Within DFT-r2SCAN, SrCu (Pnma) is found to have a volume of 28 Å³/atom.
When U3Co7B2 (P63/mmc) is measured, the volume is 12.48 Å³/atom (diffraction). U3Co7B2 (P63/mmc) was studied in DFT-r2SCAN, where its volume equals 12 Å³/atom.
Fr$_{2}$NaCmI$_{6}$ (Fm$\bar{3}$m, no. 225) was studied in r2SCAN+rVV10, where its volume equals 46 Å³/atom.
Sc$_{5}$Rh$_{3}$ (P6$_{3}$/mcm, no. 193) was studied in DFT-r2SCAN, where its volume equals 19 Å³/atom.
CeNiBeP$_{2}$ (I$\bar{4}$m2, no. 119) was studied in DFT-r2SCAN, where its volume equals 15 Å³/atom.
Within DFT-r2SCAN, Cu$_{6}$TiNbS$_{8}$ (P$\bar{4}$m2, no. 115) is found to have a volume of 21 Å³/atom.
HfCoIr (Imma, no. 74) was studied in DFT-r2SCAN, where its volume equals 15 Å³/atom.
WRhPt (I4mm, no. 107) was studied in DFT-r2SCAN, where its volume equals 15 Å³/atom.
CoRuGa2 (P4/mmm) was studied in DFT-r2SCAN, where its volume equals 13 Å³/atom.
LaMgPt$_{2}$Zn$_{2}$ (P$\bar{3}$m1, no. 164) was studied in DFT-r2SCAN, where its volume equals 19 Å³/atom.
Within DFT-r2SCAN, BaFeN3 (Cmcm) is found to have a volume of 15 Å³/atom.
Within DFT-r2SCAN, Sc$_{3}$AgGa$_{2}$ (P$\bar{3}$m1, no. 164) is found to have a volume of 19 Å³/atom.
Ag$_{3}$Au$_{2}$Zn$_{8}$ (R$\bar{3}$m, no. 166) was studied in DFT-r2SCAN, where its volume equals 16 Å³/atom.
Experimentally, Cu2 In1 Nd1 (Fm-3m) has a volume of 19.19 Å³/atom (diffraction). Within DFT-r2SCAN, Cu2 In1 Nd1 (Fm-3m) is found to have a volume of 19 Å³/atom.
Within r2SCAN+rVV10, K$_{2}$TiSe$_{3}$ (C2/c, no. 15) is found to have a volume of 29 Å³/atom.
W$_{5}$P$_{4}$ (I4/m, no. 87) was studied in DFT-r2SCAN, where its volume equals 16 Å³/atom.